Calculations on NbSe in P63/mmc with DFT (LDA) yield an electronic density of states near the Fermi level (within about 0.2 eV) of 0.718 states/eV per atom and a mean Fermi speed of 5.037 10⁵ m/s.
Calculations on HfNbCSn in P63mc with OFR2 yield an electronic density of states near the Fermi level (within about 0.2 eV) of 0.536 states/eV per atom.
Calculations on rhombohedral VSe₂ in #166 (same cell size and shape as TaSe₂) with rVV10 yield an electronic density of states near the Fermi level (within about 0.2 eV) of 0.616 states/eV per atom, a mean Fermi speed of 1.403 10⁵ m/s, a near-E_F spin polarization of 71.03 % and a largest local magnetic moment (spin contribution) of 1.160 μB.
Calculations on Heusler MnPd₂In (biaxial ε_∥ = +0.75%, (001) plane) with DFT-PBEsol yield an electronic density of states near the Fermi level (within about 0.2 eV) of 0.478 states/eV per atom, a mean Fermi speed of 6.941 10⁵ m/s, a near-E_F spin polarization of -22.64 %, a largest local magnetic moment (spin contribution) of 3.959 μB, an E(ε) − E(0) of 0.335 meV atom⁻¹ and a mean biaxial stress (tension positive) of 0.259 GPa. In experiments on unstrained MnPd2In (Fm-3m), the ordered moment is 4.3 μB (powder, for Mn, neutron diffraction).
Calculations on Ti2GaGe3 in Amm2 (+1.6% biaxial strain in the (001) plane) with DFT-r2SCAN yield an electronic density of states near the Fermi level (within about 0.2 eV) of 0.322 states/eV per atom, an E(ε) − E(0) of 7.327 meV atom⁻¹ and a mean biaxial stress (tension positive) of 4.414 GPa.
Calculations on Pt3Cu2 in R-3m (at 16 GPa) with optB86b-vdW yield an electronic density of states near the Fermi level (within about 0.2 eV) of 0.795 states/eV per atom.
With WC, we obtain for cubic Pt₆CuSb in #225 an electronic density of states near the Fermi level (within about 0.2 eV) of 0.741 states/eV per atom.
Calculations on Hf₂InC MAX phase (at p = 12 GPa) with DFT-PBEsol yield an electronic density of states near the Fermi level (within about 0.2 eV) of 0.241 states/eV per atom.
With DFT-r2SCAN, we obtain for hexagonal Ti₂Cd in #194 an electronic density of states near the Fermi level (within about 0.2 eV) of 0.492 states/eV per atom and a near-E_F spin polarization of 31.81 %.
With r²SCAN+rVV10, we obtain for trigonal GeSiC in #156 (at p = 3 GPa) an electronic density of states near the Fermi level (within about 0.2 eV) of 0.174 states/eV per atom.
With DFT-r2SCAN, we obtain for In4NAs3 in Pmm2 an electronic density of states near the Fermi level (within about 0.2 eV) of 0.030 states/eV per atom.
Calculations on W3Cu2 in I4/mmm with DFT (LDA) yield an electronic density of states near the Fermi level (within about 0.2 eV) of 0.718 states/eV per atom.
With DFT (LDA), we obtain for HfCuSiP in P4/nmm an electronic density of states near the Fermi level (within about 0.2 eV) of 0.160 states/eV per atom.
With SCAN+rVV10, we obtain for tetragonal LaHgSbO in #129 (same cell size and shape as LaHgAsO) an electronic density of states near the Fermi level (within about 0.2 eV) of 0.064 states/eV per atom.
Calculations on Sc2TiRh3 in P4/mmm with DFT-HSE06 yield an electronic density of states near the Fermi level (within about 0.2 eV) of 0.551 states/eV per atom.
Calculations on MgSc2Rh in P4mm (at 6 GPa) with DFT-r2SCAN (remark: doubtful: the average over energy may be far from the value at the Fermi level itself, and can even change the other way) yield an electronic density of states near the Fermi level (within about 0.2 eV) of 0.468 states/eV per atom.